Calculated properties

Cd2Zn2S3Te (R3m)
functional: HLE16
calculated smallest direct gap: 0.912 eV

AgCdAlTe$_{3}$ (Cm), +1.6% biaxial strain in the (001) plane
functional: PET-MAD-S 1.6 (machine-learned potential)
energy relative to the unstrained cell: 2.743 meV/atom
mean in-plane stress, positive in tension: 0.831 GPa

Mn$_{2}$O$_{3}$ (R$\bar{3}$)
functional: vdW-DF-C09
density of states within about 0.2 eV of the Fermi level: 0.618 states/eV per atom
largest spin moment on one atom: 2.327 μB
lab value: Mn2O3 (Pbca): ordered moment = 3.1 μB (for Mn, 2 K, neutron powder diffraction)

CuVO$_{3}$ (Im$\bar{3}$), -2% biaxial strain in the (001) plane
functional: DFT (PBEsol)
volume: 9.0 Å³/atom